Computed values

MACE-MPA-0 (machine-learned potential) predicts that TaTi2C2Si (P3m1) has an energy of formation of -0.80 eV per atom.
GFN1-xTB (tight binding) gives SnSi5Ge6 (Pmm2) (-1.5% uniaxial strain along [100]) an energy relative to the unstrained cell of 1.646 meV/atom and a uniaxial stress, positive in tension of -1.495 GPa.
PBE+D3(BJ) predicts that Mo2ReS6 (Cm) (-4.5% biaxial strain in the (001) plane, other dimensions held) has a density of states within about 0.2 eV of the Fermi level of 0.300 states/eV per atom, an energy relative to the unstrained cell of 51.71 meV/atom and a mean in-plane stress, positive in tension of -13.24 GPa.
rigid-ion Morse (force field) predicts that cubic CaTiO3 (Pm-3m) (+2% biaxial strain in the (001) plane) has an energy relative to the unstrained cell of 8.258 meV/atom and a mean in-plane stress, positive in tension of 5.599 GPa.
PBE0 gives zinc-blende BP (F-43m) (+1.2% biaxial strain in the (110) plane) a computed smallest direct gap of 4.757 eV. In experiments on BP (F-43m), the smallest direct gap is 4.25 eV (film, photo- and electroreflectance).
PBEsol predicts that HfMo2CN2 (P-3m1) has a density of states within about 0.2 eV of the Fermi level of 0.500 states/eV per atom.
GFN1-xTB (tight binding) gives Al2GaP2As (P3m1) (+2% uniaxial strain along [11-20]) a volume of 22.1 Å³ per atom.
r2SCAN predicts that Cu3Au-type MnPt3 (at 6 GPa) has a volume of 14.6 Å³ per atom. Measurements on MnPt3 (Pm-3m) at ambient pressure find a volume of 14.83 Å³/atom (diffraction).